1. ordered Mg<sub>2</sub>Sn<sub>0.25</sub>Si<sub>0.75</sub> (No. 221): PET-OMAD-S (machine-learned potential) volume per atom 22.1 Å^3/atom
2. GeSiC2 (P-4m2), -0.5% uniaxial strain along [001]: PBEsol volume per atom 11.1 Å^3/atom
3. body-centered cubic niobium: PBE volume per atom 18.1 Å^3/atom [observed: volume 18.07 Å³/atom (diffraction)]
4. hexagonal diamond silicon (No. 194): r²SCAN volume per atom 20.1 Å^3/atom [observed: Si (Fd-3m): volume 20.02 Å³/atom (diffraction)]
5. AlCoCuNb (No. 99): MACE-MPA-0 (machine-learned potential) volume per atom 13.4 Å^3/atom
6. 2H-silicon carbide, external pressure of 6 GPa: PBE volume per atom 10.2 Å^3/atom [observed: SiC (P63mc) at ambient pressure: volume 10.34 Å³/atom (diffraction)]
7. SiGe (Pmma), -1.5% biaxial strain in the (001) plane: PBE volume per atom 21.7 Å^3/atom
8. HfNi2Ga (Fm-3m): LDA volume per atom 13.1 Å^3/atom [observed: volume 13.81 Å³/atom (diffraction)]
9. Al<sub>3</sub>S<sub>2</sub> (No. 155): PBE volume per atom 24.9 Å^3/atom
10. anduoite (ruthenium diarsenide), -2.25% isotropic strain within the (100) plane: PBEsol volume per atom 16.1 Å^3/atom [observed: unstrained RuAs2 (Pnnm): volume 16.61 Å³/atom (diffraction)]
11. rock-salt BaS (Fm-3m): r²SCAN volume per atom 33.1 Å^3/atom [observed: volume 32.58 Å³/atom (diffraction)]
12. HfZrTi2N4 (P4mm): r²SCAN volume per atom 10.8 Å^3/atom
13. rock salt lithium fluoride, external pressure of 6 GPa: WC volume per atom 7.7 Å^3/atom [observed: LiF (Fm-3m) at ambient pressure: volume 8.17 Å³/atom (diffraction)]
14. γ-titanium aluminide (No. 123): r²SCAN volume per atom 16.1 Å^3/atom
15. Ta2Si (P-3m1): PBEsol volume per atom 17.2 Å^3/atom
16. AlIn<sub>2</sub>N<sub>3</sub> (No. 156): AM05 volume per atom 13.8 Å^3/atom
17. rutile SnO2 (P42/mnm), -1% biaxial strain in the (001) plane: CHGNet 0.3.0 (machine-learned potential) volume per atom 12.4 Å^3/atom [observed: unstrained SnO2 (P42/mnm): volume 11.92 Å³/atom (diffraction)]
18. ordered MgS<sub>0.5</sub>Se<sub>0.5</sub> (No. 156): PBEsol volume per atom 24.3 Å^3/atom
19. ordered RbI<sub>0.25</sub>Cl<sub>0.75</sub> (No. 221): PBEsol volume per atom 39.2 Å^3/atom
20. CuLaSi (No. 194): PET-OMAD-S (machine-learned potential) (remark: doubtful: it relaxed to a cell whose proportions differ from the given one's by over 8%) volume per atom 20.4 Å^3/atom [observed: volume 21.41 Å³/atom (diffraction)]
21. W (Im-3m): PBE volume per atom 16.2 Å^3/atom [observed: volume 15.85 Å³/atom (diffraction)]
22. C<sub>3</sub>Ta<sub>2</sub>Zr (No. 139): PBEsol volume per atom 11.5 Å^3/atom
23. cubic aluminum antimonide, +1.5% strain applied along the [001] axis: PET-OMat-S (machine-learned potential) volume per atom 30.4 Å^3/atom [observed: unstrained AlSb (F-43m): volume 28.86 Å³/atom (diffraction)]
24. LiPd (No. 187): PBE volume per atom 14.1 Å^3/atom [observed: volume 13.85 Å³/atom (diffraction)]